First-principles data

crystal; symmetry; system; functional; remark; result; experiment
Cu3Au-type Ni3Sn; -; -; PBEsol; -; lattice constant a 3.678 Å; a = 3.734 Å (single crystal, single-crystal X-ray diffraction)
W2V2S5Se3; P3m1; Al substituting for W (site 2 of 2), 1 in 6; rVV10; -; "lattice constant a 3.289 Å; c lattice constant 24.96 Å; mean distance between the dopant and its 6 nearest neighbours 2.539 Å; change in average atomic volume 0.797 %"; -
Y2PdGa; Fm-3m; La_Y center, sublattice concentration 1/16; r²SCAN; -; "lattice constant a 7.114 Å; mean distance between the dopant and its 8 nearest neighbours 3.197 Å; change in average atomic volume 1.125 %"; -
Sr2Cu3ZnSn4; C222; Al_Sn center (site 1 of 3), sublattice concentration 1/12; r²SCAN; -; "lattice constant a 6.317 Å; unit-cell parameter b 6.297 Å; c lattice constant 11.15 Å; mean distance between the dopant and its 4 nearest neighbours 2.593 Å; change in average atomic volume -1.233 %"; -
Mn2RuZnN; P4/mmm; Co_Zn center, sublattice concentration 1/8; PBEsol; -; "lattice constant a 3.767 Å; c lattice constant 3.973 Å; mean distance between the dopant and its 12 nearest neighbours 2.662 Å; change in average atomic volume -0.327 %"; -
InGaP2; R3m; S substituting for P (site 6 of 8), 12.5% S; r²SCAN; -; "lattice constant a 4.012 Å; c lattice constant 80.60 Å; mean distance between the dopant and its 4 nearest neighbours 2.591 Å; change in average atomic volume 1.863 %"; -
Sr2Cu; C2/m; -; r²SCAN; -; "lattice constant a 15.79 Å; unit-cell parameter b 4.349 Å; c lattice constant 6.888 Å; ρ 3.408 g cm⁻³; average nearest-neighbour interatomic distance 2.902 Å; β (conventional cell) 100.2 °"; -
HfTiMn4; F-43m; -; r²SCAN; doubtful; lattice constant a 6.905 Å; -